At the DFT (PBE) level, tetragonal PbTiO3 in P4mm, No. 99 (remark: without LO-TO splitting) shows a highest Γ-point phonon frequency of 750 cm-1. Experimentally, it has a highest zone-centre phonon of 626.8 cm⁻¹ (tetragonal perovskite, ceramic, 300 K, unpolarised Raman). According to SevenNet-0 (machine-learned potential), Mg3CdZn4O8 in Pm (remark: without LO-TO splitting) has a highest Γ-point phonon frequency of 551 cm-1.